Simulation summary

Au2CO3 (P2_1/m) | LDA | calculated smallest direct gap 1.183 eV
Cd6S2SeTe3 (P3m1) | r2SCAN | calculated smallest direct gap 0.530 eV
W2ZnLa2Ba2O12 (R-3) | HSE03 | calculated smallest direct gap 4.534 eV; vs experiment: band gap 3.75 eV (powder, diffuse reflectance)
Bi2Se2Te (R3m) | HSE06+D3(BJ) | calculated smallest direct gap 0.492 eV | energy relative to the Pm structure -32.33 meV/atom; vs experiment: Bi2Se2Te (alloy, R-3m): band gap 0.25 eV (ARPES at 10-80 K)
Hg3Cd3S2Se4 (P3m1) | HSE06 | calculated smallest direct gap 0.629 eV | hole mass (harmonic mean over directions) 0.193 m_e
MgTa2O6 (P42/mnm), +3% uniaxial strain along [110] | r2SCAN | calculated smallest direct gap 3.335 eV; vs experiment: unstrained MgTa2O6 (P42/mnm): band gap 4.28 eV (absorption edge in optical transmission)
AlNaSiSe4 (I-4), same cell size and shape as NaAlSiS4 | HSE06 | calculated smallest direct gap 4.136 eV
Cl (Cmce), +1.5% uniaxial strain along [100] | QSGW (remark: doubtful: the cell may not be fully relaxed) | calculated smallest direct gap 7.556 eV
AlGaHgSe3Te (P1) | HSE06 | calculated smallest direct gap 2.012 eV | shear modulus (Hill average) 19.99 GPa | Young's modulus (Hill average) 50.24 GPa | Poisson's ratio (Hill average) 0.257 | longitudinal speed of sound in a polycrystal 3.294 km/s | transverse speed of sound in a polycrystal 1.885 km/s
PtSnS4 (P3m1), -2% (0001) biaxial strain | GW (G0W0@PBEsol) | calculated smallest direct gap 2.222 eV
Mg2Hg2SSe3 (P3m1) | SCAN0 | calculated smallest direct gap 1.934 eV
AlB3N4 (R3m) | OFR2 | calculated smallest direct gap 4.185 eV
TlSnSbBr6 (P312), -1.2% biaxial strain in the (0001) plane | DD-r²SCANH | calculated smallest direct gap 3.389 eV
GaAlIn6Sb8 (Amm2) | HSE06 | calculated smallest direct gap 0.511 eV
SnMg3Se2Te2 (R3m), -1.2% (11-20) biaxial strain | TASK | calculated smallest direct gap 2.321 eV
Bi4SnS7 (Cm) | TASK | calculated smallest direct gap 1.258 eV